Simulation summary

Experimentally, CeNiC2 (Amm2) has a = 3.876, b = 4.548, c = 6.161 Å (orthorhombic CeNiC2 type, 300 K, neutron powder diffraction, on the paper's own axes).
Task: estimate the revTPSS result for orthorhombic CeNiC2 (space group Amm2, no. 38).
Answer: lattice constant a 3.778 Å, lattice constant b 4.506 Å and lattice constant c 5.995 Å

Experiment gives LaAu2Ge2 (I4/mmm) a = 4.422, c = 10.45 Å (ThCr2Si2-type tetragonal, 300 K, powder XRD).
Task: estimate the PBE0 result for tetragonal LaAu2Ge2 (space group I4/mmm, no. 139).
Answer: lattice constant a 4.472 Å and lattice constant c 10.449 Å

As measured, Sr2SnS3F2 (Pnma) has a = 5.936, b = 18.842, c = 5.949 Å (diffraction, on the paper's own axes).
Task: estimate the vdW-DF-cx result for orthorhombic Sr2SnS3F2 (space group Pnma, no. 62).
Answer: lattice constant a 5.905 Å, lattice constant b 18.868 Å and lattice constant c 5.891 Å

In the lab, Cs2SnI6 (Fm-3m) shows a = 11.628 Å (cubic vacancy-ordered perovskite, powder XRD).
Task: estimate the DFT (r2SCAN) result for Cs2SnI6 double perovskite.
Answer: lattice constant a 11.840 Å